Simulation summary

rhombohedral Al4C3 (R-3m, rhombohedral) | HSE06 | calculated band gap: 2.16 eV; vs experiment: band gap 2.3 eV (single crystal, optical absorption)
BiGaSe2Te, sheet, on the lattice of BiSbSe2Te | LDA | calculated band gap: 0.37 eV
ZrNb2N3 (P-3m1, trigonal), at 2 GPa | PBEsol | calculated band gap: 0.00 eV
AgCuAl2 (Cm), -0.8% uniaxial strain along [001] | r2SCAN | calculated band gap: 0.00 eV
ordered In1.5Al0.5O3 (R3, rhombohedral), under biaxial strain of +0.8% in the (0001) plane | PBE | calculated band gap: 1.48 eV
α-MnSO4, ferromagnetic | r²SCAN+rVV10 | calculated band gap: 2.68 eV
Mo3ReS4Te4 (Pm, monoclinic), at 1 GPa | PBEsol | calculated band gap: 0.00 eV
HfSi2C3 (Cmc2_1, orthorhombic) | GW (G₀W₀@PBE) | calculated band gap: 0.52 eV
TaMoS2Se2 (P-6m2), +3% biaxial strain in the (0001) plane, other dimensions held | PBE+D3(BJ) | calculated band gap: 0.00 eV
ordered W0.25Mo0.75S2 (Pmm2, orthorhombic) | GW (G₀W₀@PBE) | calculated band gap: 1.17 eV
LiC (Immm), -2.25% biaxial strain in the (100) plane | GW (G₀W₀@PBEsol) | calculated band gap: 5.37 eV
Al2CuSn (C2/m, monoclinic), at 0.5 GPa | PBE | calculated band gap: 0.00 eV
ordered Mg0.625Cd0.375S (Cmm2, orthorhombic) | PBEsol | calculated band gap: 2.23 eV
InGa3O6 (R3), -1.2% uniaxial strain along [0001] | PBE | calculated band gap: 1.91 eV; vs experiment: In0.5Ga1.5O3 (alloy, monoclinic beta-Ga2O3 type (dominant), C2/m): band gap 4.55 eV (film)
tetragonal PbTiO3 (P4mm, tetragonal) | GW (G₀W₀@PBEsol) | calculated band gap: 3.52 eV
half-Heusler TiCoSb, +2.4% axial strain along [110] at fixed cross-section | PBEsol | calculated band gap: 1.01 eV
Zn3Al2SnO8 (Cm), on the lattice of Cd3Al2SnO8 | HSE03 | calculated band gap: 2.66 eV
SiO2 (P6222), +1.2% shear strain between [0001] and [11-20] | PBEsol | calculated band gap: 5.52 eV; vs experiment: unstrained SiO2 (hexagonal, P3121): band gap 8.9 eV (direct)
Ge2BiInS5 (P3m1, trigonal) | HSE06@PBE | calculated band gap: 1.15 eV
BiSb (P2/m, monoclinic) | mBJ | calculated band gap: 0.00 eV
ordered Zr0.5Ti0.5NbN2 (C2/m, monoclinic) | PBE | calculated band gap: 0.00 eV
LaLuO3 (P3m1, trigonal) | HSE03 | calculated band gap: 5.38 eV; vs experiment: LaLuO3 (perovskite, Pnma): optical gap 5.6 eV
FeVS2Se2 (P-6m2, hexagonal) | rVV10 | calculated band gap: 0.00 eV
ordered GeS0.25Se0.25Te0.5 (Pm, monoclinic), -1.5% biaxial (010) strain at constant perpendicular cell length | HSE06 | calculated band gap: 0.29 eV
Na2TaNbO6 (R3), at 4 GPa | PBEsol | calculated band gap: 2.76 eV
ScTaO4 (P-1), +1% uniaxial strain along [100] | HSEsol | calculated band gap: 4.92 eV
HfSnO4 (P2_12_12, orthorhombic) | r2SCAN | calculated band gap: 3.79 eV
PbGeSe2 (P4mm) | PBE | calculated band gap: 0.00 eV
wurtzite BAs (P63mc) | GW (G₀W₀@PBEsol) | calculated band gap: 1.70 eV; vs experiment: BAs (zincblende, F-43m): band gap 1.82 eV
PtBi2 (P-3m1), started as P-3m1 | PBE | calculated band gap: 0.00 eV; vs experiment: PtBi2 (β, Pa-3): band gap 0 eV (a metal, no gap)
Mg3ZnO4 (R-3m), -0.5% uniaxial strain along [11-20] | r²SCANh | calculated band gap: 4.75 eV
ZnHgSSe (Pmm2), +3% biaxial strain in the (001) plane | PBEsol (remark: doubtful: the gap is so narrow that the bands may be crossed or inverted) | calculated band gap: 0.11 eV